[PET-MAD-S 1.6 (machine-learned potential)] Ta5NbN6 [Cm, #8]: volume per atom = 11.5 Å3/atom
[PBE] Pb2HfTiO6 [Pmm2]: volume per atom = 13.9 Å3/atom
[rev-vdW-DF2] ordered MoSe0.5Te1.5 [P3m1, #156], 1 GPa: volume per atom = 23.5 Å3/atom
[PBEsol] AuGaNBr [R3m, #160]: volume per atom = 17.3 Å3/atom
[PET-MAD-S 1.6 (machine-learned potential)] ordered NbAs0.25P0.75 [C2, #5]: volume per atom = 16.4 Å3/atom
[PBE] NiPt2 [Fm-3m]: volume per atom = 16.0 Å3/atom
[PBE] ordered Ga0.5In0.5Sb [Cm, #8]: volume per atom = 26.4 Å3/atom
[PBEsol] GaZnInO4 [R3m]: volume per atom = 11.7 Å3/atom
[PBEsol] CuInTe2 (copper indium telluride) [R-3m, #166]: volume per atom = 23.9 Å3/atom; vs experimental value: CuInTe2 (I-42d): volume 29.33 Å³/atom (diffraction)
[PBE] TiRuIrAl [P4mm, #99]: volume per atom = 14.2 Å3/atom
[PET-MAD-S 1.6 (machine-learned potential)] Ba2TiSnO6 [P4/mmm, #123]: volume per atom = 13.4 Å3/atom
[PBEsol] Nb2SnC MAX phase [P63/mmc]: volume per atom = 15.5 Å3/atom